Simulation summary

crystal  space group  system  lab value  functional  result
ordered In₀.₇₅Al₀.₂₅As₀.₅Sb₀.₅  Fmm2  neutral In monovacancy (site 2 of 2), supercell of 32 atoms  -  r2SCAN  mean outward shift of the defect site's first shell of neighbours -0.312 Å; largest shift of a host atom 0.536 Å
Cu₃AsS₄  Pmn2₁  -  band gap = 1.24 eV  optB86b-vdW  theoretical widest gap near the Fermi level 0.933 eV; theoretical gap between filled and empty levels 0.028 eV